Simulation summary

## IrZnGa in Fdd2
HSE results
calculated E_gap: 0.00 eV

## tetragonal Li4PbBi3 in I4/mmm, No. 139
GGA-PBEsol results
V/N: 22.9 A^3/atom

## triclinic HgIn2Te3Se in P1, No. 1
HSE results
calculated E_gap: 1.27 eV

## ZrGeO4 in I41/a
r2SCAN+rVV10 results
formation enthalpy: -2.88 eV per atom

## monoclinic Ba8Fe7GaSi4O28 in P2, No. 3, element: O
r2SCAN, with a core hole results
mean EB(O 1s) with the core hole included: 529.86 eV
range of O 1s core-level binding energies across sites: 3.93 eV

## Nb2Mn3Ni in P63/mmc
r²SCAN results
K0: 134 GPa

## TaVO4 in P-421m
r2SCAN+U results
mass density: 7.39 g/cm^3

## Na3IrB in P4/nmm
r²SCAN results
formation enthalpy: -0.16 eV per atom

## Li4Mg12Al4SiAs12 in I23
HSE results
formation enthalpy: -0.55 eV per atom

## orthorhombic As2Te5 in Fdd2, No. 43
r2SCAN+rVV10 results
V/N: 36.3 A^3/atom

## orthorhombic CuAl3 in Cmcm, No. 63
r2SCAN, for the best-conducting or the mean polarisation results
lowest plasmon energy for the most conductive or the average polarisation: 16.05 eV

## tetragonal Ra4Hg2SnBi in P4/mmm, No. 123
GGA-PBEsol results
V/N: 39.0 A^3/atom

## hexagonal GaAlGeSiAs2(11-20) surface in P6_3mc, No. 186
r2SCAN+rVV10 results
ionization potential: 5.24 eV

## cubic MgPdPtSb in F-43m, No. 216
r2SCAN+rVV10 results
calculated E_gap: 0.00 eV

## cubic trimagnesium dibismuthide in Ia-3, No. 206
r²SCAN results
formation enthalpy: -0.33 eV per atom
observed: Mg3Bi2 (P-3m1): formation enthalpy -126.8 kJ/mol

## Tb2Ni6InAl9 in P6/mmm
phonons alone in PBEsol, at 300 K results
electron mean free path at 300 K: 12.4 nm

## hexagonal magnesium telluride(10-13) surface in P6_3/mmc, No. 194
r2SCAN+rVV10 results
surface energy: 0.57 J/m²

## tetragonal trichromium tetroxide in I4_1/amd, No. 141, double counting: following, bands: r2scan, kelvin: 600, wavelength: 633
r2SCAN+DMFT at 600 K with no U on the anions results
paramagnetic-phase gap from DMFT optics: 1.7 eV
reflectivity at 633 nm (DMFT): 21 %
absorption coefficient at a wavelength of 633 nm from dynamical mean-field theory: 4.8 per μm
optical absorption edge of the insulator at α = 5 μm⁻¹ from dynamical mean-field theory: 2.0 eV
α_sol (200 nm insulator film, DMFT): 39 %

## CaRe2N4 in Pnnm
r²SCAN results
K0: 201 GPa

## trigonal Sb3AsSe5S in P3m1, No. 156
r2SCAN+rVV10 results
V/N: 26.0 A^3/atom

## tetragonal vanadium(IV) oxide in I4/m, No. 87
r2SCAN+U results
K0: 148 GPa
observed: VO2 (monoclinic M1, P21/c): bulk modulus 194 GPa (single crystal, 300 K, single-crystal XRD equation of state)

## HfTe5 in Cmcm
rev-vdW-DF2 results
mass density: 6.78 g/cm^3
E_compound − E_competing phases: -4 meV/atom
electronic density of states at the Fermi level N(EF): 0.07 per eV per atom
observed: density 6.858 g/cm³ (X-ray lattice constants)

## hexagonal InTaSe2 in P-6m2, No. 187
r²SCAN results
V/N: 23.9 A^3/atom

## trigonal silicon monofluoride(0001) surface in P-3m1, No. 164
r2SCAN+rVV10 results
ionization potential: 6.52 eV